DFT results

PBEsol run on Na2Ti2Sb2O [I4/mmm], -2.4% biaxial strain in the (001) plane finished: DOS near EF (about ±0.2 eV) = 0.528 states/eV per atom, largest atomic spin magnetic moment = 0.000 Bohr magnetons
PBE+SOC run on TiNbSi2 [Cmmm] finished: DOS near EF (about ±0.2 eV) = 0.529 states/eV per atom
PBE run on CoZnO2 [P3m1], +1.5% biaxial strain in the (0001) plane, other dimensions held (remark: not the ground state; doubtful) finished: DOS near EF (about ±0.2 eV) = 0.336 states/eV per atom, spin polarization P close to the Fermi level = -95.47 %
LDA run on HfWS3Se [P3m1], same cell size and shape as HfZrS3Se finished: DOS near EF (about ±0.2 eV) = 0.307 states/eV per atom
PBE+D3(BJ) run on ZrPtSe2Te2 [P2/m] finished: DOS near EF (about ±0.2 eV) = 0.323 states/eV per atom
PBE run on TaWCo6 [P4/mmm] finished: DOS near EF (about ±0.2 eV) = 0.908 states/eV per atom, spin polarization P close to the Fermi level = 10.69 %, largest atomic spin magnetic moment = 0.232 Bohr magnetons
revPBE run on HfN [P63/mmc], +3.6% uniaxial strain along [0001] finished: DOS near EF (about ±0.2 eV) = 0.313 states/eV per atom, energy relative to the unstrained structure = 21.66 meV per atom, uniaxial stress (+ tensile, − compressive) = 15.68 GPa
LDA run on intermetallic Ni2In3 [P-3m1], +2% (0001) biaxial strain finished: DOS near EF (about ±0.2 eV) = 0.356 states/eV per atom, mean biaxial stress (tension positive) = 4.069 GPa
r2SCAN run on intermetallic Ru2AlNi [P2/m], external pressure of 5 GPa finished: DOS near EF (about ±0.2 eV) = 1.036 states/eV per atom, Fermi velocity averaged over the Fermi surface = 2.985 10⁵ m/s
PBEsol run on intermetallic FePtNi2 [Pmmm], +2.4% (001) biaxial strain finished: DOS near EF (about ±0.2 eV) = 1.150 states/eV per atom, Fermi velocity averaged over the Fermi surface = 2.522 10⁵ m/s, spin polarization P close to the Fermi level = -59.83 %, largest atomic spin magnetic moment = 2.843 Bohr magnetons
PBE run on ordered CoGe0.5Si0.5 [P2_1/m] finished: DOS near EF (about ±0.2 eV) = 0.560 states/eV per atom, spin polarization P close to the Fermi level = -26.36 %, largest atomic spin magnetic moment = 0.385 Bohr magnetons
PBEsol run on siderite (FeCO3) [R-3c], +2% biaxial strain in the (11-20) plane, other dimensions held finished: DOS near EF (about ±0.2 eV) = 0.893 states/eV per atom, spin polarization P close to the Fermi level = -100 %, largest atomic spin magnetic moment = 3.389 Bohr magnetons, energy relative to the unstrained structure = 5.901 meV per atom, mean biaxial stress (tension positive) = 4.689 GPa; vs expt.: unstrained FeCO3 (calcite type, R-3c): ordered moment = 5 μB (for Fe, neutron diffraction)
rVV10 run on Ru2NbCN2 [Pm], same cell size and shape as Ta2NbCN2 finished: DOS near EF (about ±0.2 eV) = 0.759 states/eV per atom
PBE run on Zr2Si3C3Sn2 [R3m], same cell size and shape as Ge2Si3C3Sn2 finished: DOS near EF (about ±0.2 eV) = 0.357 states/eV per atom
PBE run on HfTaSe4 [P2/m] finished: DOS near EF (about ±0.2 eV) = 0.346 states/eV per atom
PBE run on Mn2AlB2 MAB phase finished: DOS near EF (about ±0.2 eV) = 0.507 states/eV per atom, spin polarization P close to the Fermi level = 30.58 %, largest atomic spin magnetic moment = 0.413 Bohr magnetons; vs expt.: ordered moment = 0.71 μB (for Mn, at 1.6 K, by neutron diffraction)
RPBE run on CoCuAl2 [Cmme] finished: DOS near EF (about ±0.2 eV) = 0.117 states/eV per atom
WC run on lead cobalt zinc sulfide Pb2CoZnS4 [P4/mmm], external pressure of 2 GPa finished: DOS near EF (about ±0.2 eV) = 0.565 states/eV per atom, spin polarization P close to the Fermi level = -72.57 %, largest atomic spin magnetic moment = 1.365 Bohr magnetons
optB88-vdW run on tantalum molybdenum sulfide TaMoS4 [P-6m2], -1% (0001) biaxial strain finished: DOS near EF (about ±0.2 eV) = 0.392 states/eV per atom
PBE run on SnZr2CGe2 [I-4m2], -1.5% biaxial strain in the (001) plane finished: DOS near EF (about ±0.2 eV) = 0.430 states/eV per atom, mean biaxial stress (tension positive) = -0.894 GPa
r²SCAN+rVV10 run on lead mercury oxide PbHgO2 [Pmma], same cell size and shape as PbCdO2 finished: DOS near EF (about ±0.2 eV) = 0.176 states/eV per atom
PBE run on ordered Hf0.25Ti0.75Si0.75Ge0.25 [Pm], under uniaxial strain of +1% in the [001] direction finished: DOS near EF (about ±0.2 eV) = 0.318 states/eV per atom, energy relative to the unstrained structure = 0.754 meV per atom, uniaxial stress (+ tensile, − compressive) = 1.506 GPa
PBE run on Co2RuSi [Fm-3m] finished: DOS near EF (about ±0.2 eV) = 1.115 states/eV per atom, Fermi velocity averaged over the Fermi surface = 2.647 10⁵ m/s, spin polarization P close to the Fermi level = -51.40 %, largest atomic spin magnetic moment = 1.465 Bohr magnetons
rVV10 run on alpha-CoI2 (remark: not the ground state; doubtful) finished: DOS near EF (about ±0.2 eV) = 0.926 states/eV per atom
PBE run on Ir finished: DOS near EF (about ±0.2 eV) = 0.983 states/eV per atom, Fermi velocity averaged over the Fermi surface = 7.419 10⁵ m/s, direction-averaged Drude plasma frequency = 10.37 eV, direction-averaged ρλ = 3.752 10⁻¹⁶ Ω m²; vs expt.: Ir (Fm-3m): product of resistivity and mean free path = 3.8 10⁻¹⁶ Ω m² (film, 295 K, by Fuchs' model, Fuchs-Sondheimer fit of resistivity against thickness)
MS2 run on HfB2 [P6/mmm], at 16 GPa finished: DOS near EF (about ±0.2 eV) = 0.086 states/eV per atom
PBE+rVV10L run on TaMoS3Se [P3m1] finished: DOS near EF (about ±0.2 eV) = 0.410 states/eV per atom
rSCAN run on TiTa2Nb2Ru5 [P4/mmm] finished: DOS near EF (about ±0.2 eV) = 0.831 states/eV per atom
LDA run on Nb3Cl8, sheet, on the lattice of Nb3Br8 (remark: doubtful: the average over energy may be far from the value at the Fermi level itself, and can even change the other way) finished: DOS near EF (about ±0.2 eV) = 0.462 states/eV per atom
PBEsol run on intermetallic RhCuAl2 [P2/m] finished: DOS near EF (about ±0.2 eV) = 0.337 states/eV per atom, Fermi velocity averaged over the Fermi surface = 6.943 10⁵ m/s
PBEsol run on ordered In0.5Al0.5As0.5Sb0.5 [Pmm2], external pressure of 2 GPa finished: DOS near EF (about ±0.2 eV) = 0.386 states/eV per atom
PBE run on Fe5Pt2Ni3 [P2/m], at 12 GPa finished: DOS near EF (about ±0.2 eV) = 0.628 states/eV per atom, spin polarization P close to the Fermi level = -26.68 %, largest atomic spin magnetic moment = 2.595 Bohr magnetons